Calculated properties

compound  space group  case  theory  remark  result  measured
ZnMg$_{3}$O$_{4}$  Pm, No. 6  $\mathrm{Zn_{Mg}}^{0}$ (site 2 of 3), 32-atom cell, μ$_{i}$ = μ$_{i}$(pure element)  r2SCAN  doubtful: it includes the strain energy of another functional's geometry  formation energy 2.51 eV  -
PbGe  F$\bar{4}$3m, No. 216  $\mathrm{Ge_{Pb}}^{0}$, 32-atom host supercell  LDA  -  near-Fermi-level density of states (DOS, window half-width ≈ 0.4 eV) 0.118 states/eV per atom  -
ScMn2S3  Immm  -  LDA  -  magnetic moment per atom 1.45 μB/atom  -
(10$\bar{1}$0) WN surface  P6$_{3}$mc, No. 186  7.6-Å-thick slab  PET-OMAD-S (machine-learned potential)  -  E$_{surf}$ 1.55 J/m²  -
(110) MoNb surface  Pm$\bar{3}$m, No. 221  11.4-Å-thick slab  PBEsol  -  near-Fermi-level density of states (DOS, window half-width ≈ 0.2 eV) 0.854 states/eV per atom  -
Ta$_{3}$HfC$_{4}$  R$\bar{3}$m, No. 166  $\mathrm{Hf_{Ta}}^{0}$ (site 1 of 2), 32-atom host supercell  RPBE  -  near-Fermi-level density of states (DOS, window half-width ≈ 0.4 eV) 0.283 states/eV per atom  -
(100) NiRuGe$_{2}$ surface  P2$_{1}$, No. 4  14.3-Å-thick slab  PBE  -  E$_{surf}$ 1.40 J/m²  -
In6PAs3Sb2  P3m1  neutral As interstitial, 36-atom cell  LDA  -  near-Fermi-level density of states (DOS, window half-width ≈ 0.4 eV) 0.434 states/eV per atom  -
PtZrSi$_{2}$  Pmn2$_{1}$, No. 31  $\mathrm{As_{Si}}$ (next to 4 Pt, 3 Si and 3 Zr), 25% As doping  LDA  -  a-axis lattice constant 3.720 angstrom; b-axis lattice constant 5.816 angstrom; unit-cell parameter c 6.253 angstrom; mean distance between the dopant and its 10 nearest neighbours 2.866 angstrom; change in cell volume per atom 8.355 %  -
WMoSe$_{4}$  C2/m, No. 12  -  HSE06@PBE  -  calculated minimum vertical band gap 1.660 eV  WMoSe4 (alloy, P63/mmc): smallest direct gap 1.56 eV (optical absorption at room temperature)
W$_{3}$Ta$_{2}$Ti  P2/m, No. 10  -  PBE  -  minimum distance between any two atoms 2.735 angstrom  -
VHf$_{2}$Se$_{6}$  C2/m, No. 12  -  PBE+D3(BJ)  -  magnetic moment per atom 0.13 μB/atom  -
(010) marcasite-type RuSb$_{2}$ surface  -  16.7-Å-thick slab  PBEsol  -  average distance from each atom to its closest neighbor 2.591 angstrom; separation of the film's two opposite outermost atomic planes 15.32 angstrom; minimum distance between any two atoms 2.496 angstrom  -
(11$\bar{2}$0) MgSiN$_{2}$ surface  P3m1, No. 156  7.7-Å-thick slab  r2SCAN  -  electron affinity χ 2.79 eV  -
Ni3S2  R32  (10-11) surface, 12.2 Å film  PBE  -  average distance from each atom to its closest neighbor 2.231 angstrom; separation of the film's two opposite outermost atomic planes 10.23 angstrom; minimum distance between any two atoms 2.199 angstrom  -
rutile TiO$_{2}$  -  -  MACE-MPA-0+D3(BJ) (machine-learned potential)  -  average volume per atom 10.5 Å^3/atom  volume 10.38 Å³/atom (diffraction)